DFT results

Mn₂Pd₅Cu (I4/mmm)
functional: MACE-MPA-0 (machine-learned potential)
second-order elastic constant C44: 88.50 GPa
Poisson's ratio (Voigt–Reuss–Hill average): 0.317
longitudinal wave velocity of the polycrystalline aggregate: 4.732 km/s
vt (polycrystal): 2.449 km/s
ΘD (elastic): 331.2 K

Nb₇W (I4/mmm)
functional: DFT (r2SCAN)
second-order elastic constant C33: 273.3 GPa
second-order elastic constant C44: 18.43 GPa
Poisson's ratio (Voigt–Reuss–Hill average): 0.425
longitudinal wave velocity of the polycrystalline aggregate: 4.825 km/s
vt (polycrystal): 1.739 km/s
ΘD (elastic): 225.8 K

RuO₄ (C2/c), +0.75% uniaxial strain parallel to [100]
functional: r2SCAN+D3(BJ)
calculated bandgap energy: 2.6 eV

SrSb₄O₆Br₂ (I4/mmm), +1.5% isotropic strain within the (001) plane
functional: r2SCAN+D3(BJ)-ATM
calculated bandgap energy: 0.2 eV

Ne (Fm-3m)
functional: r2SCAN+D4
calculated bandgap energy: 13.2 eV
expt.: Ne (Fm-3m): band gap 21.58 eV (at an unstated temperature, by optical transmission, on a film)

Pt₅Cu (P-6m2)
functional: MS-PBEl
electronic density of states near the Fermi level (within about 0.2 eV): 1.254 states/eV per atom

SeS (P1), +2% isotropic strain within the (001) plane
functional: PBEsol+D3(BJ)
remark: doubtful
harmonic mean of the directional hole effective masses: 0.879 m₀

Ga₅AlN₃P₃ (P3m1)
functional: PET-MAD-S 1.6 (machine-learned potential)
remark: without LO-TO splitting
maximum zone-center phonon frequency (no LO-TO splitting): 632 1/cm

Ni₂PdIn₄ (R-3m)
functional: SevenNet-0 (machine-learned potential)
remark: without LO-TO splitting
maximum zone-center phonon frequency (no LO-TO splitting): 193 1/cm

LiZrNiIn (P4/nmm)
functional: DFT (r2SCAN)
V/N: 17 Å³ per atom

LiMnZrS₄ (Imma)
functional: DFT (r2SCAN)
formation enthalpy: -1.4 eV per atom

monoclinic NaSbS2 (C2/c), started as P-1
functional: DFT (r2SCAN)
V/N: 24 Å³ per atom
expt.: NaSbS2 (P-1): volume 23.95 Å³/atom (diffraction)

TaMoCo₃Ni₃ (Amm2)
functional: hybrid DFT (HSE06)
calculated bandgap energy: 0.0 eV

Ga₆InN₂As₅ (Cm)
functional: DFT (r2SCAN)
remark: doubtful: the gap is so narrow that the bands may be crossed or inverted
calculated bandgap energy: 0.0 eV

NbO (P4/nmm)
functional: DFT-LDA
calculated bandgap energy: 0.0 eV
expt.: NbO (Pm-3m): band gap 0 eV (a metal, no gap)

AgCu₂Cl₄ (P-42m)
functional: AM05
lowest zone-center optical phonon frequency (negative if imaginary): 38.71 1/cm

Ta₅Au (C2/m)
functional: DFT (r2SCAN)
V/N: 18 Å³ per atom

β-Ga₂Se₃ (Cc)
functional: DFT (r2SCAN)
electron effective mass m*: 0.18 m₀

Mg₃V₂S₈ (R-3m)
functional: DFT (PBEsol)
formation enthalpy: -0.8 eV per atom

CIN (P4/nmm)
functional: PET-MAD-S 1.6+D3(BJ) (machine-learned potential)
formation enthalpy: 0.4 eV per atom
expt.: CIN (R3m): formation enthalpy 39.71 kcal/mol (298 K)

CsAuHgO₂ (Cmme)
functional: DFT (r2SCAN)
D_calc: 8.312 g cm⁻³
average nearest-neighbor distance: 2.290 Å
lattice parameter a: 6.750 Å
unit-cell parameter b: 13.16 Å
unit-cell edge length c: 5.058 Å
average O-site bond length (first coordination sphere): 2.037 Å

Pt2PbGe2 (P63/mmc)
functional: hybrid DFT (HSE06)
lowest zone-center optical phonon frequency (negative if imaginary): 33.72 1/cm

InGa₂ (I4/mmm)
functional: DFT (PBEsol)
formation enthalpy: 0.0 eV per atom

TiSHCl (R3m)
functional: rVV10
harmonic mean of the directional hole effective masses: 1.219 m₀
Voigt–Reuss–Hill shear modulus: 26.17 GPa
modulus of elasticity (Hill average): 66.65 GPa
second-order elastic constant C11: 171.5 GPa
second-order elastic constant C12: 54.44 GPa